First-principles data

With PBE, we obtain for Tm2NiAl6Si4 (No. 166) an E_form of -0.40 eV per atom.
Calculations on ordered Sn0.5Si0.5C (No. 186) with LDA (remark: doubtful: it includes the strain energy of another functional's geometry) yield an E_form of 0.41 eV per atom.
With PBE, we obtain for NiAg (R-3m) a magnetic moment of 0.11 Bohr magnetons per atom.
Calculations on SrCaMn2Bi4 (No. 99) (+2.4% uniaxial strain along [100]) with PBE (remark: not the ground state) yield a c lattice constant of 10.85 Å, a volumetric mass density of 7.659 g/cm³, a mean NN distance of 3.101 Å, a minimum distance from Mn to its nearest neighbors of 2.830 Å, a longest Mn–neighbour distance in the first coordination sphere of 2.854 Å and a mean transverse strain ε_trans of -0.867 %.
With PBEsol, we obtain for VMoN2 (No. 187) (-1% biaxial strain in the (0001) plane) a cell volume per atom of 9.0 A^3/atom.
Calculations on InSbSTe2 (No. 160) with PBEsol yield an E_form of -0.06 eV per atom.
With PET-OMat-S (machine-learned potential), we obtain for InGaAl8As10 (No. 8) (-1% biaxial strain in the (100) plane) an elastic strain energy of 2.037 meV per atom and an avg. in-plane stress (+ = tension) of -1.371 GPa.
Calculations on Ba2RuTaO6 (No. 123) with LDA yield a mean density of states in a window of roughly ±0.2 eV centred on EF of 0.361 states/eV per atom, a DOS spin polarization near EF of -14.96 % and a maximum local spin moment of 0.580 μ_B.
With PW91, we obtain for GaAlAsSb (P3m1) a calculated electronic band gap of 0.00 eV.
With AM05, we obtain for FeIr2Sn3 (No. 65) a cell volume per atom of 18.7 A^3/atom.
With PET-OMat-S (machine-learned potential), we obtain for ordered W0.5Mo0.5Co3 (No. 187) (-0.8% biaxial strain in the (11-20) plane) an elastic strain energy of 2.229 meV per atom and an avg. in-plane stress (+ = tension) of -3.911 GPa.
With SevenNet-l3i5+D3(BJ) (machine-learned potential), we obtain for HfSn2SiO8 (No. 35) a cell volume per atom of 11.2 A^3/atom.
With GW (G0W0@PBE), we obtain for ordered Ga0.5Al0.5N (No. 156) (+0.5% biaxial strain in the (0001) plane) a calculated smallest direct gap of 4.107 eV.
Calculations on zinc blende GaSb with TPSS yield a cell volume per atom of 29.4 A^3/atom.
Calculations on rock-salt CrN (Fm-3m) with LDA (remark: not the ground state) yield a cell volume per atom of 8.0 A^3/atom. In experiments on it, the volume is 8.92 Å³/atom (diffraction).
Calculations on Ge3N4 (P31c) with PBEsol yield a calculated electronic band gap of 2.22 eV.
With PBE+D3(BJ), we obtain for VSSe (No. 187) (on the lattice of NbSSe) a mean NN distance of 2.454 Å and a V-site bond length averaged over the 6 nearest neighbours of 2.454 Å.
With WC, we obtain for ZnTe (No. 63) (on the lattice of MnTe) (remark: doubtful) a mean density of states in a window of roughly ±0.4 eV centred on EF of 0.249 states/eV per atom.
Calculations on V2O5 (No. 139) (at 5 GPa) with optB88-vdW yield a calculated electronic band gap of 0.00 eV. When V2O5 (Pmmn) at ambient pressure is measured, the band gap is 2.23 eV.
With PBE, we obtain for MgSiN2 (No. 166) an E_form of -0.89 eV per atom.
Calculations on TiBiFe2O6 (R3) with PET-OMat-S (machine-learned potential) (remark: without LO-TO splitting) yield a highest-frequency Γ mode without LO–TO splitting of 610 1/cm.
Calculations on NbCrGe (No. 189) with r2SCAN+rVV10 yield a mean density of states in a window of roughly ±0.2 eV centred on EF of 0.539 states/eV per atom.
With EAM (force field), we obtain for C15b ZrNi5 (+2.4% biaxial strain in the (111) plane) an elastic strain energy of 10.96 meV per atom and an avg. in-plane stress (+ = tension) of 5.846 GPa.
Calculations on ZrWGe2Si2 (No. 5) (on the lattice of TiWGe2Si2) with r²SCAN yield a mean density of states in a window of roughly ±0.2 eV centred on EF of 0.253 states/eV per atom.
Calculations on MoB4 (No. 58) (on the lattice of CrB4) with r²SCAN yield a mean NN distance of 1.755 Å and a Mo-site bond length averaged over the 12 nearest neighbours of 2.180 Å.
Calculations on RuNbO4 (No. 65) with MACE-MPA-0 (machine-learned potential) yield a lowest ω_opt(Γ) (< 0 if imaginary) of -98.94 1/cm.
Calculations on BAlN2 (No. 115) (-0.5% biaxial strain in the (001) plane) with GW (G0W0@PBEsol) yield a calculated electronic band gap of 4.57 eV.
With PBE+D3(BJ), we obtain for Al4TeSe2S (P31m) a hole effective mass mh* harmonically averaged over directions of 0.432 m_0 and a relative energy E_rel (reference: P3m1 ordering) of -26.14 meV per atom.
With r2SCAN+D3(BJ), we obtain for Ga8N5P3 (No. 156) a cell volume per atom of 16.6 A^3/atom.
Calculations on K2Li8TaNbO10 (No. 1) (+1.6% biaxial strain in the (010) plane) with LDA yield a cell volume per atom of 10.5 A^3/atom.
With PBE, we obtain for SnHg3Se2Te2 (No. 12) an E_form of -0.15 eV per atom.
Calculations on CaYGaO4 (No. 107) with LDA yield a hole effective mass mh* harmonically averaged over directions of 1.393 m_0.